With DFT (PBE), we obtain for Al6GaPAs6 [Imm2, orthorhombic] (+4.5% shear strain between [010] and [100]) an effective mass of electrons of 0.37 m_0.

With RPBE, we obtain for NiPtCoFe [Pmmm, orthorhombic] (+1.5% uniaxial strain along [010], other dimensions held) an average DOS within approximately ±0.2 eV of the Fermi level of 0.682 states/eV per atom, a spin polarisation in the vicinity of the Fermi level of -46.32 % and a maximum local spin moment of 2.913 μ_B.

Calculations on HgS [P6_3mc, hexagonal] (-1% uniaxial strain along [11-20]) with SevenNet-l3i5 (machine-learned potential) yield a cell volume per atom of 27 A^3/atom. Experimentally, unstrained HgS (F-43m) has a volume of 25.05 Å³/atom (diffraction).

Calculations on ordered CrW0.5Mo0.5N2 [P3m1, trigonal] with SevenNet-l3i5 (machine-learned potential) yield a K_0 of 327 GPa.

Calculations on SiCO4 [Cmmm, orthorhombic] with HSE06@PBE yield a calculated lowest direct bandgap of 4.327 eV.

With r2SCAN meta-GGA, we obtain for Mn3NiO7 [R-3, rhombohedral] a maximum local spin moment of 2.940 μ_B.

Calculations on Ti2LuScO6 [P-3m1, trigonal] with MACE-MPA-0 (machine-learned potential) yield a stiffness matrix element C44 of 67.03 GPa, a ν_H of 0.353, a longitudinal wave velocity of the polycrystalline aggregate of 6.709 km s⁻¹, a speed of sound (shear waves, polycrystal) of 3.201 km s⁻¹ and a Debye temperature from elastic constants of 467.2 K.

Calculations on Sr2HfTiO6 [P4/mmm] (+1% uniaxial strain along [100]) with GLLB-SC (remark: doubtful) yield a directionally averaged hole effective mass (harmonic mean) of 1.392 m_0.

With DFT (PBE), we obtain for ordered AlP0.25As0.75 [I-42m, tetragonal] a cell volume per atom of 23 A^3/atom.

With DFT (PBE), we obtain for TiZnTl2S4 [C2/m, monoclinic] (+3% shear strain between [100] and [010]) a directionally averaged hole effective mass (harmonic mean) of 0.552 m_0, an elastic strain energy of 1.364 meV/atom and a shear stress of 0.654 GPa.

With DFT (PBE), we obtain for α-Si3N4 (-2.4% uniaxial strain along [11-20]) a cell volume per atom of 11 A^3/atom. In the lab, unstrained Si3N4 (P31c) shows a volume of 10.49 Å³/atom (diffraction).

With DFT (PBE), we obtain for HfSc2SiO7 [Cm, monoclinic] (on the lattice of Sc2TiSiO7) a calculated lowest direct bandgap of 4.809 eV.